When the aluminum bismuth iron oxide AlBiFe2O6 (space group R3) (on the lattice of ScBiFe2O6) is calculated with DFT-HSE06, the calculated E_gap is 2.6 eV.
We ran BLYP on CaPbZr2O6 (space group Pmm2) and found that its calculated minimum direct energy gap is 3.399 eV.
When ScTaO4 (scandium orthotantalate) (space group P-4m2) (at 10 GPa) is calculated with RPBE, the calculated E_gap is 2.6 eV.
We ran PET-OMat-S (machine-learned potential) on the hafnium tin oxide Hf3SnO8 (space group Amm2) (-0.75% uniaxial strain along [001]) and found that its ΔE vs. the undeformed cell is 0.446 meV atom⁻¹ and its uniaxial stress σ (positive in tension) is -1.702 GPa.
When C3Ge4Si4Sn3 (space group R3m) (at 4 GPa) is calculated with DFT-r2SCAN, the electronic density of states near the Fermi level (within about 0.4 eV) is 0.267 states/eV per atom.
We ran PET-OMAD-S (machine-learned potential) on a two-dimensional crystal of MoSe2 (molybdenum(IV) selenide) (+2% uniaxial strain in its plane, at right angles to a shortest lattice vector, other dimensions held) and found that its ΔE vs. the undeformed cell is 4.236 meV atom⁻¹ and its in-plane uniaxial stress (+ tensile, − compressive) is 2.143 N/m.
When LiMnO2 (lithium manganese dioxide) (space group P2/c) is calculated with TPSS, the largest local magnetic moment (spin contribution) is 3.121 μB. Experiment gives LiMnO2 (Pmmn) an ordered moment of 3.69 μB (for Mn, at 11 K, by neutron diffraction, on a powder).
When AsBrCuGa (space group I212121) is calculated with PET-MAD-S 1.6 (machine-learned potential), the GH is 21.48 GPa and the polycrystalline Young's modulus (Hill) is 55.65 GPa.
We ran MACE-MPA-0 (machine-learned potential) on CCrNTi (space group Pmmm) (+3% shear strain between [010] and [001]) and found that its ΔE vs. the undeformed cell is 2.543 meV atom⁻¹ and its stress in shear is 3.066 GPa.
We ran DFT-r2SCAN on ZrTi3CrN5 (space group I4mm) and found that its magnetic moment per atom is 0.2 μB per atom.
We ran DFT-PBEsol on Cu2Ga2SSe3 (space group C2) and found that its reciprocal of the direction-averaged inverse hole effective mass is 0.134 m_e.
We ran DFT-PBE on the indium gallium aluminum antimonide In2GaAlSb4 (space group P-42m) and found that its lowest Γ-point phonon frequency excluding acoustic modes (imaginary reported as negative) is 38.00 cm^-1.